* Pb₂Bi₂Te₅ (P3̄m1), neutral Te-on-Bi antisite (Te(Bi)), 36-atom simulation cell: r2SCAN+rVV10 calculated occupied-unoccupied gap 0.000 eV
* Hg₂ZnTe₃ (P1), neutral Hg vacancy (V(Hg)) (site 4 of 4), 24-atom cell, chemical potentials of the pure elements: r2SCAN+SOC (remark: doubtful: it includes the strain energy of another functional's geometry) formation energy 1.41 eV
* Ti4CN3 (R-3m), neutral Ti vacancy (next to 3 C and 3 N), 32-atom cell, from the pure elements: DFT (PBE) formation energy 5.36 eV
* Sc4AlRu3 (Im-3m): r2SCAN meta-GGA calculated energy band gap 0.00 eV
* Bi₂Sb₂SeTe₅ (Pm), two-dimensional crystal, 2L: HSE06 hybrid DFT (remark: doubtful) VBM depth below vacuum 5.14 eV
* ordered Cd₀.₅Zn₀.₅Te (I4̄2d), (110) surface plane, film 6.7 angstroms in thickness: HSE06@PBE VBM depth below vacuum 5.68 eV
* TaNbO₅ (P2₁/m), P incorporated on the O sublattice (P(O)) (next to 1 Nb and 1 Ta), 1-in-20 replacement: SevenNet-l3i5 (machine-learned potential) ΔE_sub 5.71 eV
* GeSi5N8 (I-4), neutral N vacancy (next to 1 Ge and 2 Si), 28-atom cell: AM05 total magnetization of the cell 1 Bohr magnetons, largest atomic spin magnetic moment 0.303 Bohr magnetons
* LiGaS₂, (112̄0)-oriented film, thickness t ≈ 8 Å (ordered-cell indices), Te substitution at the outermost S sites: PBE0@PBE calculated smallest direct gap 3.395 eV
* monteponite (CdO): LDA+SOC density of states within about 0.4 eV of the Fermi energy 0.310 states/eV per atom
* Si₂GeC (P4̄m2): DFT (PBEsol) D_calc 3.889 g/cm3, mean nearest-neighbor separation 2.066 Å, C–neighbour distance averaged over the 4 closest atoms 1.981 Å, Ge–neighbour distance averaged over the 4 closest atoms 2.320 Å
* PdNiGe₂ (Pmn2₁): DFT (PBE) (remark: without LO-TO splitting) top zone-centre optical mode 257 cm-1
* Hf2CN (P4/mmm), (110) surface, 6.8 Å film: rev-vdW-DF2 density of states within about 0.2 eV of the Fermi energy 0.260 states/eV per atom
* paraelectric LiNbO₃ (R3̄c): DFT (PBEsol) D_calc 4.642 g/cm3, mean nearest-neighbor separation 1.972 Å, a-axis length 5.184 Å, unit-cell parameter c 13.64 Å, Nb–neighbour distance averaged over the 6 closest atoms 1.979 Å; vs experiment: a = 5.138, c = 13.499 Å (diffraction); LiNbO3 (trigonal 3m, R3c): density = 4.64 g/cm³ (single crystal)
* InGaPSb (R3m), Ti substituting for Ga, 1 in 7: DFT (PBE) density of states within about 0.4 eV of the Fermi energy 0.298 states/eV per atom
* GeSiO4 (C2), Sb substituting for Ge, 1 in 6: DFT (PBEsol) a-axis length 8.891 Å, unit-cell edge length b 5.052 Å, unit-cell parameter c 8.555 Å, ⟨dNN⟩ (dopant site, 4-fold coordination) 1.981 Å, volumetric strain based on volume per atom 1.460 %
* Pb₂LaPO₆ (Fm3̄m): DFT (PBEsol) ΔEf -2.05 eV/atom
* ordered AlP₀.₈As₀.₂ (I4̄): DFT-LDA (remark: doubtful: it includes the strain energy of another functional's geometry) ΔEf -0.58 eV/atom
* CoCuSn₂ (P3̄m1), (101̄0) surface plane, film 10.3 angstroms in thickness: RPBE (remark: doubtful: it includes the strain energy of another functional's geometry) γ_surf 1.04 J m-2
* KSbO2 (C2/c), (001) surface, 11.5 Å film: HSE06 hybrid DFT calculated smallest direct gap 2.864 eV
* ordered Ga₀.₆Al₀.₄As (P1), neutral As vacancy (V(As)) (site 3 of 5), 30-atom simulation cell: DFT (PBEsol) (remark: doubtful: the cells may differ in a second way, such as a distortion that only some of them made, so their differences needn't come from the stated change) maximum host-atom displacement Δr_max 0.491 Å
* ordered SnS₁.₅Se₀.₅ (Imm2): HSE06@PBE calculated smallest direct gap 1.349 eV
* In₅Al₂GaTe₈ (C2): PET-OMat-S (machine-learned potential) elastic Debye temperature θD 152.7 K
* wurtzite AlN (P63mc), (10-10) surface, 10.8 Å film: PBEsol+D3(BJ) conduction band minimum below the vacuum level 2.97 eV; vs experiment: AlN (P63mc): electron affinity = 1.9 eV